| Crystal | Symmetry | Case | Functional | Remark | Result | observed |
|---|---|---|---|---|---|---|
| ZrTiTe₃ | P2₁/m | - | r²SCAN+D3(BJ)-ATM | - | DOS near E_F (about ±0.2 eV) 0.505 states/eV per atom | - |
| NbO₂ (001) | P2₁/c | film thickness 5.1 Å | HSE06 | - | theoretical smallest valence-to-conduction band gap at the same k-point 1.435 eV | - |
| Mg₄ZnIn₅ (101) | P4/mmm | film thickness 9.4 Å | LDA | - | electron work function 3.7 eV | - |
| Co₂C (001) | Pnnm | film thickness 5.7 Å | PBEsol | - | total magnetic moment per atom 0.4 μ_B/atom | - |
| BaBi₂O₄ | C2/m | - | MACE-MPA-0+D3(BJ) (machine-learned potential) | - | atomic volume 20 Å^3/atom | - |
| Y₃Al₄Ge₂ | P31m | Nᵢ⁰ defect, 27-atom supercell, elemental reference states | r2SCAN | - | defect formation enthalpy ΔH_f -2.2 eV | - |
| Ti8Ta2Rh | P-1 | Mn substituting for Ti (next to 1 Rh, 1 Ta and 9 Ti), 1 in 24 | PBEsol | - | substitution energy -0.2 eV | - |
| Ba₂Nb₅O₉ | P4/mmm | Au_{Nb} defect (5-fold site), sublattice concentration 1/10 | LDA | - | DOS near E_F (about ±0.4 eV) 0.147 states/eV per atom | - |
| BaNiRuGe₂ | I4̄m2 | - | SevenNet-l3i5 (machine-learned potential) | doubtful: it relaxed to a cell whose proportions differ from the given one's by over 8% | arithmetic mean of the Voigt and Reuss shear moduli 22.19 GPa; polycrystalline Young's modulus (Hill) 58.63 GPa; elastic stiffness c11 101.9 GPa; elastic stiffness c12 35.48 GPa; elastic stiffness c13 43.93 GPa; elastic stiffness c33 57.42 GPa | - |
| RhIn₂ (111) | Fm3̄m | film thickness 3.6 Å | HSE06 | - | theoretical band gap E_g 0.0 eV | - |
| Pd₃Se (110) | Cmcm | film thickness 4.5 Å | r2SCAN | - | nearest-neighbor distance averaged over all atoms 2.419 angstrom; geometric slab thickness excluding atomic radii 3.974 angstrom; shortest interatomic contact 2.410 angstrom | - |
| CaZrFe₄Si₄ | P4/mmm | Al_{Si} defect (5-fold site), sublattice concentration 1/16 | PBEsol+DMFT | - | max. long-lived d moment (PM state) 0.699 μ_B; max. d-shell μ_inst 1.812 μ_B | - |
| LaPtBi | P6₃mc | - | PBEsol | - | DOS near E_F (about ±0.2 eV) 0.178 states/eV per atom; arithmetic mean of the Voigt and Reuss shear moduli 32.23 GPa; polycrystalline Young's modulus (Hill) 85.68 GPa; elastic stiffness c11 143.4 GPa; elastic stiffness c12 89.05 GPa; elastic stiffness c13 65.74 GPa | - |
| CoPdNi₃ (112̄0) | R3m | film thickness 6.3 Å | LDA | - | electron work function 4.7 eV | - |
| AgBi3S5 | C2/m | Sb substituting for Bi (site 1 of 3), 1 in 18 | SevenNet-0 (machine-learned potential) | - | substitution energy 0.4 eV | - |
| GeS | Amm2 | Ge_{S}⁰ defect (4-fold site), supercell size: 24 atoms, chemical potential limit: Ge-rich | HSE06 | doubtful: it includes the strain energy of another functional's geometry | defect formation enthalpy ΔH_f 2.0 eV | - |
| Cs2Ti2Te3Se | P1 | - | HSE06 | - | mean interatomic distance between selenium and its 2 nearest neighbouring atoms 2.449 angstrom | - |
| ScO | R-3m | (11-20) surface, 6.6 Å film | WC | - | electron work function 2.1 eV | - |
| Pd₂AgCuIn | R3m | Va_{Ag}⁰ defect, calculated in a cell of 35 atoms | PBEsol+DMFT | - | max. long-lived d moment (PM state) 0.027 μ_B; max. d-shell μ_inst 0.641 μ_B | - |
| TiIrCoAl | P4mm | Va_{Co}⁰ defect, 32-atom supercell, elemental reference states | MACE-MPA-0 (machine-learned potential) | - | defect formation enthalpy ΔH_f 1.4 eV | - |
| Mn₂Co₂Ni₅ | C2/m | - | TM | - | total magnetic moment per atom 1.5 μ_B/atom | - |
| Hf₂TiNbN₄ (100) | I4̄m2 | film thickness 11.0 Å | r2SCAN | - | specific surface energy 1.5 J m-2 | - |
| Ti₆RuFe | - | (100) surface slab, thickness ≈ 11 Å, indexed as {110} in the underlying tetragonal cell | PBEsol | - | DOS near E_F (about ±0.2 eV) 1.149 states/eV per atom | - |
| LiGaSi₂O₆ clinopyroxene (001) | C2/c | film thickness 5.0 Å | PBEsol | - | ionization potential 6.3 eV | - |
| Cr₂B (101) | I4/mcm | film thickness 6.5 Å | MVS | - | electron work function 4.3 eV | Cr2B (Fddd): work function 2.46 eV (extrapolated to 0 K from linear high-temperature dependence) |
| Ti₃Se₃S₂Te | Cm | - | rev-vdW-DF2 | - | atomic volume 22 Å^3/atom | - |
| Pb₂FeTaO₆ | Amm2 | - | rMS-RPBEl | not the ground state | largest atomic spin magnetic moment 4.105 μ_B | Pb2FeTaO6 (alloy, R3m): ordered moment 3.08 μB (for Fe, 10 K, neutron powder diffraction) |
| Fe₆Co (112̄0) | R3̄ | film thickness 10.5 Å | PBEsol | - | total magnetic moment per atom 2.4 μ_B/atom | - |
| Mo₄GaTe₄S₄ | I4̄m2 | Se_{S} defect, sublattice concentration 1/8 | r2SCAN | - | DOS near E_F (about ±0.4 eV) 0.453 states/eV per atom; spin polarization near the Fermi level -25.86 %; total spin magnetic moment of the cell 1.986 μ_B; largest atomic spin magnetic moment 0.262 μ_B | - |
| Y6In2O | Fm-3m | neutral O interstitial, 36-atom cell | r2SCAN | - | DOS near E_F (about ±0.4 eV) 0.807 states/eV per atom | - |
| TaMo₂B₂ | P4/mbm | - | v2-sregTM | - | DOS near E_F (about ±0.2 eV) 0.469 states/eV per atom | - |
| LiH₂N | - | Ni_{Li} defect in a sheet, 8.33% Ni doping | r2SCAN | doubtful | CBM depth below vacuum 2.8 eV | - |